Calculated properties

| Compound | Space group | Case | Functional | Remark | Result | observed |
|---|---|---|---|---|---|---|
| MoSi2-type Ti2Pd | - | - | DFT-PBEsol | - | volume 16 Å³/atom | volume = 16.00 Å³/atom (diffraction) |
| YScO4 | Cm | - | MACE-MPA-0 (machine-learned potential) | - | shear modulus (Hill average) 59.46 GPa; Young's modulus (Hill average) 159.1 GPa; Poisson's ratio (Hill average) 0.338; longitudinal speed of sound in a polycrystal 7.337 km/s; transverse speed of sound in a polycrystal 3.627 km/s; elastic Debye temperature 527.8 K | - |
| IrWO5 | Amm2 | - | MACE-MPA-0 (machine-learned potential) | - | bulk modulus 159 GPa | - |
| ScGaAl2N4 | Pmm2, #25 | ε_biax = +4.5% in the (001) plane, all other strains zero | DFT (r2SCAN) | - | mean distance to the nearest neighbour 1.992 Å; shortest distance from Al to its first shell of neighbours 1.968 Å; longest distance from Al to its first shell of neighbours 1.978 Å | - |
| Mg2SiO4 | Cmc21 | +1.2% biaxial strain in the (001) plane | hybrid DFT (HSE06) | - | calculated smallest direct gap 6.571 eV | unstrained Mg2SiO4 (forsterite, Pnma): band gap = 8.4 eV (single crystal) |
| Hf3Si4C7 | R3m, #160 | - | hybrid DFT (HSE06) | - | mean electron effective mass 0.66 m_e | - |
| K3RbCl4F4 | Amm2, #38 | - | DFT-PBEsol | - | bulk modulus 23 GPa | - |
| Na2YSbO4 | P2/m, #10 | - | vdW-DF2 | - | hole mass (harmonic mean over directions) 1.087 m_e; shear modulus (Hill average) 43.39 GPa; Young's modulus (Hill average) 109.3 GPa; Poisson's ratio (Hill average) 0.259; longitudinal speed of sound in a polycrystal 5.463 km/s | - |
| Ga6N5As | P31m, #157 | - | hybrid DFT (HSE06) | - | calculated band gap 2.2 eV | - |
| SnMo3S6Te2 | P3m1, #156 | - | rVV10 | without LO-TO splitting | highest zone-center phonon frequency 401 cm-1 | - |
| In2Ga2PAs3 | P3m1, #156 | at 2 GPa | hybrid DFT (HSE06) | - | calculated smallest direct gap 0.625 eV | - |
| MgZn5O6 | P-3m1, #164 | +1% [0001] uniaxial strain | DFT (r2SCAN) | - | calculated smallest direct gap 1.937 eV | - |
| D0c Pt3Al | - | - | DFT-PBEsol | - | formation energy -0.7 eV/atom | Pt3Al (P4/mbm): formation enthalpy = -280 kJ/mol (quoted from the de Boer 1988 and Pretorius 1991 compilations) |
| Cs3Li2Br5 | Imm2, #44 | - | DFT (r2SCAN) | - | formation energy -2.0 eV/atom | - |
| CoInSn4 | P4/mmm, #123 | - | PET-OMat-S (machine-learned potential) | - | volume 26 Å³/atom | - |
| NbNi6Ge | P-6m2, #187 | - | DFT-PBEsol | - | phonon-limited resistivity at 300 K 20 μΩ cm | - |